mercury scandium selenide (HgSc₂Se₄) (Fd3̄m), start: HSE06
functional: GW (G₀W₀@HSE06)
calculated E_gap: 1.07 eV

KCuCl2F (I4/mcm)
functional: r²SCAN
net spin moment: 0.00 μB/atom

CNTh (C2/m)
functional: r²SCAN
ΔHf: -1.14 eV/atom

BiBr₃La₂O₃ (P2₁/m)
functional: r²SCAN
volume per atom: 22.4 Å3/atom

BeC₂N₄H₂ (Cc)
functional: GGA-PBE
ΔHf: -0.23 eV/atom

lithium nickel technetium oxide (Li₂NiTcO₄) (P2/m), element: Tc
functional: PBEsol+U+V
average linear-response Hubbard U: 4.33 eV
linear-response inter-site V averaged over the ligands: 0.85 eV
d-projected weight at the valence-band maximum (VBM) within PBEsol+U+V: 23 %

Cs2AuNb2Cl5 (I4/mmm)
functional: r2SCAN+rVV10
ΔHf: -1.29 eV/atom

ordered LiI₀.₅Br₀.₅ (R3̄m)
functional: r2SCAN+rVV10
net spin moment: 0.00 μB/atom

sodium barium arsenide (NaBaAs) (P6₃mc)
functional: r2SCAN+rVV10
net spin moment: 0.00 μB/atom

Mn2CoGa (R-3m)
functional: r²SCAN
volume per atom: 12.8 Å3/atom

Cl₆Cs₂Sb (Fm3̄m)
functional: r2SCAN+rVV10
ΔHf: -1.70 eV/atom

Sc3Zr5Co4Si8 (Pm)
functional: PBEsol, at 300 K with vibrations
PBEsol volume at 300 K including vibrational effects: 15.81 Å3/atom

Na₂Se₃Si (P1̄)
functional: r²SCAN
ΔHf: -0.95 eV/atom

sodium metathioborate (NaBS₂) (R3̄c)
functional: r²SCAN
volume per atom: 20.5 Å3/atom
experimental value: volume = 20.65 Å³/atom (diffraction)

CrHO₂Sr (P4/mmm)
functional: r2SCAN+U+rVV10
mass per unit volume: 5.26 g cm⁻³
formation energy with respect to competing phases: -83 meV/atom

Y3Fe2Al3O12 (Ia-3d)
functional: r2SCAN+U
net spin moment: 0.00 μB/atom

titanium rhodium antimonide (Ti₅RhSb₃) (P6₃/mcm)
functional: r²SCAN
mass per unit volume: 7.29 g cm⁻³
formation energy with respect to competing phases: 89 meV/atom
E_coh: 4.64 eV/atom
DOS(EF): 0.90 per eV per atom

Ti₃Nb₃Sn₂ intermetallic (R32)
functional: GGA-PBE
mass per unit volume: 7.43 g cm⁻³
formation energy with respect to competing phases: 0 meV/atom
E_coh: 5.63 eV/atom
DOS(EF): 1.63 per eV per atom

VNi₄Be intermetallic (P4/nmm)
functional: r²SCAN
volume per atom: 10.2 Å3/atom

CrB-type YCo (Cmcm)
functional: r²SCAN
largest atomic magnetic moment: 1.48 μ_B
magnetisation μ0M: 0.00 T
absolute value of the spin polarization at EF: 0.0 %
min(E_non-FM) − EFM: -65 meV per magnetic atom
experimental value: YCo (amorphous): saturation moment per atom = 0.3 μB (film, 4.2 K)

europium lead tin oxide (Eu₆PbSnO₂) (Fm3̄m)
functional: r²SCAN
mass per unit volume: 8.34 g cm⁻³
formation energy with respect to competing phases: 0 meV/atom
E_coh: 4.20 eV/atom
DOS(EF): 0.43 per eV per atom

barium manganese arsenide (BaMnAs₂) (P2₁/m)
functional: r²SCAN
volume per atom: 25.7 Å3/atom

barium zinc hydride (Ba₂ZnH₆) (Fm3̄m)
functional: r²SCAN
mass per unit volume: 4.61 g cm⁻³
E_coh: 2.65 eV/atom

TiTcO4 (Cmmm)
functional: r2SCAN+U
ΔHf: -2.52 eV/atom

silver bismuth tin selenide (AgBiSn₂Se₄) (Cmmm)
functional: r2SCAN+rVV10
net spin moment: 0.00 μB/atom

silver calcium yttrium selenide (AgCa₂YSe₄) (Cmmm)
functional: r2SCAN+rVV10
net spin moment: 0.00 μB/atom

sodium thorium phosphide (Na₂ThP₂) (P3̄m1)
functional: r2SCAN+rVV10
ΔHf: -1.03 eV/atom

strontium cadmium bromide (Sr₃CdBr₈) (R3̄m), gap: HSE06
functional: the Bethe-Salpeter equation (on r2SCAN's bands)
S1 exciton binding energy (BSE): 0.584 eV
energy difference ΔE between the first non-dark singlet state and the lowest singlet state: 0.000 meV
exciton singlet–triplet splitting: 307.0 meV

YPdGa intermetallic (Pnma)
functional: DFT-LDA
net spin moment: 0.00 μB/atom

thallium metaborate (TlBO₂) (R32)
functional: r²SCAN
net spin moment: 0.00 μB/atom

chromium(III) fluoride (CrF₃) (Cmcm)
functional: r2SCAN+U
current spin polarization along the optimal direction: 0.0 %
maximal altermagnetic spin-splitting energy: 0.00 eV
mean altermagnetic spin-splitting energy ⟨ΔE⟩: 0.000 eV
energy of the lowest non-altermagnetic order relative to the lowest altermagnetic order: 0.0 meV per magnetic atom

manganese nickel germanide (MnNiGe) (P6̄2m)
functional: r²SCAN
net spin moment: 1.18 μB/atom